DFT results

We ran r2SCAN on AgCuCdSiSe4 (I-4, No. 82) and found that its hydrogenic donor ionization energy ED is 12.5 meV, its donor Bohr radius is 52.2 Å and its total (electronic + ionic) dielectric constant ε0 for screening of a point charge is 11.1. We ran r2SCAN on the Y-Ir-Al compound Y2Ir3Al9 (Cmcm, No. 63) and found that its r.m.s. velocity on the Fermi surface is 4.71 10⁵ m/s, its unscreened plasma frequency along a is 3.86 eV, its b-axis plasma energy ħω_p is 3.59 eV and its plasma energy along the c direction is 2.18 eV. When the (103) facet of Ca-Pd-Ga compound CaPd2Ga2 (P4/nmm, No. 129) is calculated with r2SCAN, the work function Φ is 3.9 eV. We ran r2SCAN+rVV10 on the potassium indium arsenide K3InAs2 (Ibam, No. 72) and found that its shear modulus G is 10 GPa and its elastic modulus is 25 GPa. We ran r2SCAN on TiSi2 (titanium disilicide) (Immm, No. 71) and found that its mean atomic volume is 14 Å³ per atom. As measured, TiSi2 (Fddd) has a volume of 14.14 Å³/atom (diffraction). When the zirconium tantalum carbide Zr3Ta3C (Fd-3m, No. 227) is calculated with PBEsol, the bulk modulus K is 162 GPa. We ran HSE06 on spinel CoCr2O4 (Fd-3m) and found that its computed minimum direct energy gap is 3.91 eV, its density is 5.22 g/cm^3 and its energy above the convex hull of competing phases is -87 meV/atom. Experimentally, it has a band gap of 2.5 eV (single crystal, 10 K, optical conductivity onset from reflectivity) and a density of 5.14 g/cm³ (298 K). We ran derived from HSE06, and from the study of doping limits (r2SCAN, against HSE06's band edges) on the magnesium palladium oxide Mg2PdO4 (Cm, No. 8) and found that its energy span from the hole-doping limit to the electron-doping limit is 0.61 eV. When the (310) facet of Bi2GeO5 (Cmc2_1, No. 36) is calculated with r2SCAN, the E_surf is 0.7 J m-2. When AlTiAsO6 (P321, No. 150) is calculated with HSE06, of the electrons alone, at long wavelengths, the refractive index (RI) is 2.095 and the birefringence magnitude is 0.011. When LiMgTaO4 (P4122) is calculated with r2SCAN, the density is 5.87 g/cm^3, the energy above the convex hull of competing phases is 15 meV/atom and the atomization energy per atom is 6.17 eV per atom. We ran r2SCAN on SrMgCdP2 (P21/c) (temperature: 300, carriers: holes, doping: 19) and found that its AMSET p-type PF_best/PF_worst at 300 K and the optimal doping for the best axis is 1.1, its dimensionless figure of merit at 300 K, optimized over hole concentration, for an assumed phonon thermal conductivity is 0.36, its deformation potential constant for holes is 2.0 eV, its high-frequency dielectric constant ε∞ used in the AMSET calculation is 8.0 and its static relative permittivity supplied to AMSET is 14.9. We ran r2SCAN on PbCdGeS4 (I-4, No. 82) and found that its magnetization M is 0.0 Bohr magnetons per atom. We ran HSE06+D3 on W3Se4S2 (Cmcm) and found that its magnetization M is 0.0 Bohr magnetons per atom. We ran r2SCAN on Ni7CoOSe15 (P1) and found that its maximum magnetic moment on an individual atom is 1.27 μB, its saturation magnetization is 0.00 T and its min(E_non-FM) − EFM is -105 meV per magnetic atom. We ran r2SCAN+rVV10 on a neutral S vacancy (V_S) in barium lanthanum sulfide Ba4LaS5 (I4/m, No. 87) and found that its change in total cell magnetization due to one vacancy is 0.00 μB. When Mg3BN3 (magnesium boronitride) (P4/mmm, No. 123) is calculated with r2SCAN, the density is 2.81 g/cm^3, the energy above the convex hull of competing phases is 63 meV/atom and the atomization energy per atom is 4.66 eV per atom. Measurements on Mg3BN3 (hexagonal, Mg3BN3(I), low-pressure phase, P63/mmc) find a density of 2.4 g/cm³ (calculated from lattice parameters). We ran r2SCAN on the (11-22) facet of Y-Rh compound YRh2 (P6_3/mmc, No. 194) and found that its E_surf is 1.9 J m-2. We ran r2SCAN on the gallium molybdenum oxide Ga2MoO6 (P4_2/mnm, No. 136) and found that its density is 5.93 g/cm^3, its energy above the convex hull of competing phases is 72 meV/atom and its atomization energy per atom is 5.16 eV per atom. When the (01-1) facet of strontium bismuth telluride Sr9Bi2Te6 (P-1, No. 2) is calculated with r2SCAN+rVV10 (remark: may be polar), the E_surf is 0.7 J m-2. We ran r2SCAN+rVV10 on the cesium zirconium nitride CsZr3N4 (R-3m, No. 166) and found that its magnetization M is 0.0 Bohr magnetons per atom. When perovskite potassium zinc trifluoride is calculated with PBEsol, the ΔEf is -2.6 eV per atom. We ran the study of doping limits (r2SCAN+rVV10, against HSE06's band edges) on the scandium indium selenide ScInSe2 (R3m, No. 160) and found that its upper limit of the Fermi level under n-type doping, measured down from the CBM is 0.48 eV and its lowest Fermi level attainable by p-type doping, referenced to the VBM is -0.63 eV. We ran r2SCAN+U on La10Mg5Ga2Ge3O29 (P1, No. 1) and found that its shear modulus G is 83 GPa and its elastic modulus is 211 GPa.